Ag₂FeSiS₄ [Fmm2, orthorhombic] was studied in GGA-PBEsol, where its E_form equals -0.34 eV/atom.

Within r²SCAN, AgMn₂InTe₄ [I4̄2m, tetragonal] (+1.5% equibiaxial strain in (001), other strain components zero) is found to have a total magnetic moment per atom of 0.00 Bohr magnetons per atom.

Within HSE06, L21 TiCu₂In is found to have a volume of 15.1 Å^3/atom. As measured, it has a volume of 15.05 Å³/atom (diffraction).

Rb2CaZnF6 [Fm-3m] was studied in BEEF-vdW, where its computed E_g equals 5.76 eV.

Within GGA-PBEsol, LaAlPAs [Cm] is found to have an E_form of -0.78 eV/atom.

NbRu₂RhAl₂ [P4mm, tetragonal] was studied in HSE06, where its near-Fermi-level density of states (DOS, window half-width ≈ 0.2 eV) equals 0.344 states/eV per atom.

ZrV2O4 [Imma] (on the lattice of TiV2O4) was studied in r²SCAN, where its total magnetic moment per atom equals 0.00 Bohr magnetons per atom.

Within HSE06, Mg₆Ir₂Rh [P3̄m1, trigonal] (remark: without LO-TO splitting) is found to have a highest phonon wavenumber at q = 0 (without LO–TO splitting) of 352 cm-1.

CuAl2-type Ta₂Ni was studied in BEEF-vdW (remark: without LO-TO splitting), where its highest phonon wavenumber at q = 0 (without LO–TO splitting) equals 335 cm-1.

thallous hexafluorophosphate (TlPF₆) [R3̄m, rhombohedral] (+1.6% equibiaxial strain in (0001), other strain components zero) was studied in optB88-vdW, where its strain energy per atom equals 1.455 meV atom⁻¹ and its mean in-plane normal stress in the tension-positive convention equals 1.046 GPa.

Hg3Se2Cl2 [I213] was studied in HSE06, where its volume equals 28.5 Å^3/atom. In experiments on it, the volume is 26.56 Å³/atom (diffraction).

Within HSE06, HgZn₂SeTe₂ [Imm2, orthorhombic] is found to have a cell length a of 4.330 Å, a b of 4.354 Å, a c-axis lattice parameter of 18.48 Å, a ρ_calc of 6.346 g cm⁻³, a mean nearest-neighbour distance of 2.617 Å and a shortest center-to-vertex distance in the Hg coordination polyhedron of 2.687 Å.

Ti₆O [P3̄1m, trigonal] (-2% axial strain in the [112̄0] direction) was studied in r²SCAN (remark: without LO-TO splitting), where its highest phonon wavenumber at q = 0 (without LO–TO splitting) equals 521 cm-1.

Within HSE06, PbSc₂RuO₆ [R3, rhombohedral] ((0001) plane strained biaxially by +1%) is found to have a computed E_g of 1.38 eV.

CuGaSeTe [I2₁2₁2₁, orthorhombic] was studied in HISS, where its highest Gamma-point phonon wavenumber of the calculated cell equals 235.7 cm-1.

GaAlNSb [R3m, rhombohedral] was studied in HSE06, where its E_form equals -0.24 eV/atom.

Within PET-MAD-S 1.6 (machine-learned potential), InGaAl2N4 [Pmm2] is found to have a mean phonon thermal conductivity κ_ph at a temperature of 300 K of 81.99 W m-1 K-1 and an isotropic average of the lattice thermal conductivity tensor at 300 K in the absence of isotopic disorder of 83.70 W m-1 K-1.

Within r²SCAN, Co₄Al₃GaGe₄ [I4mm, tetragonal] is found to have a lowest zone-center optical phonon frequency (negative if imaginary) of 123.0 cm-1.

BaMgRh₂N₂ [P4/mmm, tetragonal] (in the CaMgRh₂N₂ lattice) was studied in SG4, where its lowest zone-center optical phonon frequency (negative if imaginary) equals -70.92 cm-1.

Within rev-vdW-DF2, antiperovskite Ca₃SnO [Pm3̄m, cubic] ((111) plane strained biaxially by -0.75%) is found to have a lowest zone-center optical phonon frequency (negative if imaginary) of 113.2 cm-1.

Ta3Cr [P4/mmm] (on the lattice of Ta3W) was studied in GGA-PBEsol, where its total magnetic moment per atom equals 0.00 Bohr magnetons per atom.

Within GGA-PBEsol, MgZrN₂ [R3̄m, rhombohedral] (under 5 GPa) is found to have a volume of 11.0 Å^3/atom.

Within GGA-PBEsol, Zr₂Si₂TeSe [P4mm, tetragonal] ((110) plane strained biaxially by +1%) is found to have a lowest zone-center optical phonon frequency (negative if imaginary) of 89.53 cm-1.

GeSn₂ [P3m1, trigonal] (+4.5% axial strain in the [0001] direction) was studied in GFN1-xTB (tight binding), where its volume equals 30.8 Å^3/atom.